{"formula": "cubic CoCuMnSn", "sg": "F-43m", "xc": "DFT (r2SCAN)", "max. atomic moment [μ_B]": 3.79, "μ_0M_s [T]": 0.00, "absolute DOS spin polarization at EF [%]": 0.0, "magnetic energy difference ΔE = E_other − EFM (lowest-energy other order) [meV per magnetic atom]": -5}
{"formula": "tetragonal F6MnPdRb2", "sg": "P4/mmm", "xc": "r2SCAN+U", "max. atomic moment [μ_B]": 4.17, "μ_0M_s [T]": 0.00, "magnetic energy difference ΔE = E_other − EFM (lowest-energy other order) [meV per magnetic atom]": -212}
{"formula": "monoclinic GdHO2", "sg": "P21/m", "xc": "DFT (PBE)", "max. atomic moment [μ_B]": 6.80, "μ_0M_s [T]": 0.00, "magnetic energy difference ΔE = E_other − EFM (lowest-energy other order) [meV per magnetic atom]": -7}
{"formula": "monoclinic Mn2O3", "sg": "C2/c", "experiment": "Mn2O3 (Pbca): ordered moment = 3.5 μB (for Mn, 2 K, neutron powder diffraction)", "xc": "r2SCAN+U", "max. atomic moment [μ_B]": 3.29, "μ_0M_s [T]": 0.00, "magnetic energy difference ΔE = E_other − EFM (lowest-energy other order) [meV per magnetic atom]": -24.1}
{"formula": "monoclinic FeO6Pb2Ta", "sg": "C2", "experiment": "FeO6Pb2Ta (alloy, R3m): ordered moment = 3.08 μB (for Fe, 10 K, neutron powder diffraction)", "xc": "r2SCAN+U", "max. atomic moment [μ_B]": 3.69, "μ_0M_s [T]": 0.00, "absolute DOS spin polarization at EF [%]": 0.0, "magnetic energy difference ΔE = E_other − EFM (lowest-energy other order) [meV per magnetic atom]": -11}
{"formula": "monoclinic MnO7P2", "sg": "P21", "xc": "r2SCAN+rVV10", "max. atomic moment [μ_B]": 2.45, "μ_0M_s [T]": 0.00, "magnetic energy difference ΔE = E_other − EFM (lowest-energy other order) [meV per magnetic atom]": -5}
{"formula": "orthorhombic perovskite CeLuO3", "xc": "DFT (r2SCAN)", "remark": "the magnetic order is undecided", "max. atomic moment [μ_B]": 0.94, "μ_0M_s [T]": 0.16, "magnetic energy difference ΔE = E_other − EFM (lowest-energy other order) [meV per magnetic atom]": -9}
{"formula": "tetragonal Ga2Mn4ZnZr", "sg": "I41/amd", "xc": "DFT (r2SCAN)", "max. atomic moment [μ_B]": 3.45, "μ_0M_s [T]": 1.18, "absolute DOS spin polarization at EF [%]": 27, "magnetic energy difference ΔE = E_other − EFM (lowest-energy other order) [meV per magnetic atom]": 30}
{"formula": "tetragonal CoNiSi2U", "sg": "P4/nmm", "xc": "DFT (r2SCAN)", "max. atomic moment [μ_B]": 2.13, "μ_0M_s [T]": 0.09, "absolute DOS spin polarization at EF [%]": 34, "magnetic energy difference ΔE = E_other − EFM (lowest-energy other order) [meV per magnetic atom]": -66}
{"formula": "orthorhombic Fe4KO12Pa3", "sg": "Amm2", "xc": "r2SCAN+U", "max. atomic moment [μ_B]": 3.48, "μ_0M_s [T]": 0.00, "magnetic energy difference ΔE = E_other − EFM (lowest-energy other order) [meV per magnetic atom]": -45}
{"formula": "triclinic Li3O5V2", "sg": "P-1", "xc": "r2SCAN+U", "max. atomic moment [μ_B]": 1.43, "μ_0M_s [T]": 0.00, "magnetic energy difference ΔE = E_other − EFM (lowest-energy other order) [meV per magnetic atom]": -9}
{"formula": "Tl3Cu2O4Br", "sg": "P4/mmm", "xc": "r2SCAN+rVV10", "max. atomic moment [μ_B]": 0.49, "μ_0M_s [T]": 0.00, "magnetic energy difference ΔE = E_other − EFM (lowest-energy other order) [meV per magnetic atom]": -57}
{"formula": "Rb2Gd3AsS4", "sg": "R3m", "xc": "DFT (PBE)", "max. atomic moment [μ_B]": 6.89, "μ_0M_s [T]": 0.00, "magnetic energy difference ΔE = E_other − EFM (lowest-energy other order) [meV per magnetic atom]": -4}
{"formula": "K4MnOF4", "sg": "R3m", "xc": "DFT (r2SCAN)", "max. atomic moment [μ_B]": 3.95, "μ_0M_s [T]": 0.00, "magnetic energy difference ΔE = E_other − EFM (lowest-energy other order) [meV per magnetic atom]": -110.1}
{"formula": "triclinic Fe2Li3NiO6", "sg": "P-1", "xc": "r2SCAN+U", "max. atomic moment [μ_B]": 3.96, "μ_0M_s [T]": 0.00, "magnetic energy difference ΔE = E_other − EFM (lowest-energy other order) [meV per magnetic atom]": -6}
{"formula": "triclinic Ca3O12Sm2Tc3", "sg": "P-1", "xc": "hybrid DFT (HSE06)", "remark": "4f moments left out", "max. atomic moment [μ_B]": 1.72, "μ_0M_s [T]": 0.14, "magnetic energy difference ΔE = E_other − EFM (lowest-energy other order) [meV per magnetic atom]": -68}
{"formula": "perovskite FeO3Ti", "experiment": "FeO3Ti (R-3): ordered moment = 4 μB (for Fe, approximate, neutron diffraction)", "xc": "r2SCANh", "max. atomic moment [μ_B]": 3.46, "μ_0M_s [T]": 0.00, "magnetic energy difference ΔE = E_other − EFM (lowest-energy other order) [meV per magnetic atom]": -23}
{"formula": "orthorhombic CuFeSSe", "sg": "Cmm2", "xc": "DFT (r2SCAN)", "max. atomic moment [μ_B]": 3.22, "μ_0M_s [T]": 0.00}
{"formula": "AgFePt2O6", "sg": "Cmmm", "xc": "r2SCAN+U", "max. atomic moment [μ_B]": 3.55, "μ_0M_s [T]": 0.30, "magnetic energy difference ΔE = E_other − EFM (lowest-energy other order) [meV per magnetic atom]": 16}
{"formula": "orthorhombic MnNi4Sc", "sg": "Cmmm", "xc": "DFT (r2SCAN)", "max. atomic moment [μ_B]": 3.42, "μ_0M_s [T]": 0.71, "absolute DOS spin polarization at EF [%]": 33, "magnetic energy difference ΔE = E_other − EFM (lowest-energy other order) [meV per magnetic atom]": 42}
{"formula": "Ac2Ni2O5", "sg": "Pmmm", "xc": "r2SCAN+U", "max. atomic moment [μ_B]": 1.53, "μ_0M_s [T]": 0.19, "absolute DOS spin polarization at EF [%]": 100, "magnetic energy difference ΔE = E_other − EFM (lowest-energy other order) [meV per magnetic atom]": 8}
{"formula": "cubic CrSi", "sg": "P213", "xc": "DFT (PBE)", "max. atomic moment [μ_B]": 0.28, "μ_0M_s [T]": 0.15, "absolute DOS spin polarization at EF [%]": 5, "magnetic energy difference ΔE = E_other − EFM (lowest-energy other order) [meV per magnetic atom]": 0.0}
{"formula": "orthorhombic O4ScW", "sg": "Pmc21", "xc": "r2SCAN+U", "remark": "the magnetic order is undecided", "max. atomic moment [μ_B]": 0.44, "μ_0M_s [T]": 0.15, "magnetic energy difference ΔE = E_other − EFM (lowest-energy other order) [meV per magnetic atom]": 0.0}
{"formula": "tetragonal Al8Fe4Mg", "sg": "I4/mmm", "xc": "DFT (r2SCAN)", "max. atomic moment [μ_B]": 2.00, "μ_0M_s [T]": 0.47, "absolute DOS spin polarization at EF [%]": 29, "magnetic energy difference ΔE = E_other − EFM (lowest-energy other order) [meV per magnetic atom]": 7.3}
{"formula": "cubic CoFe2Si", "sg": "P-43m", "experiment": "CoFe2Si (F-43m): saturation moment per atom = 1.22 μB (polycrystal, 5 K, SQUID magnetometry at 5 T)", "xc": "DFT (r2SCAN)", "max. atomic moment [μ_B]": 2.81, "μ_0M_s [T]": 1.52, "absolute DOS spin polarization at EF [%]": 4, "magnetic energy difference ΔE = E_other − EFM (lowest-energy other order) [meV per magnetic atom]": 204}
{"formula": "cubic RhSbV", "sg": "F-43m", "xc": "DFT (r2SCAN)", "max. atomic moment [μ_B]": 1.73, "μ_0M_s [T]": 0.00, "absolute DOS spin polarization at EF [%]": 0.0, "magnetic energy difference ΔE = E_other − EFM (lowest-energy other order) [meV per magnetic atom]": -79}
{"formula": "monoclinic CuO3Pb", "sg": "Cc", "xc": "DFT (r2SCAN)", "max. atomic moment [μ_B]": 0.63, "μ_0M_s [T]": 0.00, "absolute DOS spin polarization at EF [%]": 0.0, "magnetic energy difference ΔE = E_other − EFM (lowest-energy other order) [meV per magnetic atom]": -30.5}
{"formula": "NiBO3", "sg": "C2/c", "xc": "r2SCAN+rVV10", "remark": "the magnetic order is undecided", "max. atomic moment [μ_B]": 1.08, "μ_0M_s [T]": 0.30, "absolute DOS spin polarization at EF [%]": 100, "magnetic energy difference ΔE = E_other − EFM (lowest-energy other order) [meV per magnetic atom]": 1}
{"formula": "tetragonal F12K5Ni2", "sg": "P4/m", "xc": "r2SCAN+U", "remark": "the magnetic order is undecided", "max. atomic moment [μ_B]": 0.91, "μ_0M_s [T]": 0.00, "magnetic energy difference ΔE = E_other − EFM (lowest-energy other order) [meV per magnetic atom]": 0.0}
{"formula": "monoclinic CrO4Ru", "sg": "P21/c", "xc": "r2SCAN+U", "max. atomic moment [μ_B]": 2.21, "μ_0M_s [T]": 0.00, "absolute DOS spin polarization at EF [%]": 74}
{"formula": "rhombohedral CeFe2Rh13", "sg": "R-3m", "xc": "DFT (r2SCAN)", "max. atomic moment [μ_B]": 3.49, "μ_0M_s [T]": 0.00, "absolute DOS spin polarization at EF [%]": 0.0, "magnetic energy difference ΔE = E_other − EFM (lowest-energy other order) [meV per magnetic atom]": -5}
{"formula": "Ba2NiIrO6", "sg": "Fm-3m", "xc": "r2SCAN+U", "max. atomic moment [μ_B]": 1.76, "μ_0M_s [T]": 0.45, "magnetic energy difference ΔE = E_other − EFM (lowest-energy other order) [meV per magnetic atom]": 4}